Computed values

[r2SCAN, Reuss's bound at 300 K] AlNb3C2 [P63/mmc]: Reuss bulk modulus at 300 K by r2SCAN = 204.0 GPa
[r2SCAN, Reuss's bound at 300 K] BaCuSF (barium copper sulfide fluoride) [P4/nmm]: Reuss bulk modulus at 300 K by r2SCAN = 60.9 GPa
[r2SCAN, Reuss's bound at 300 K] alpha-hexaboron monoxide: Reuss bulk modulus at 300 K by r2SCAN = 224.9 GPa [measured: bulk modulus = 243 GPa (polycrystal, 99% dense, pulse-echo ultrasound)]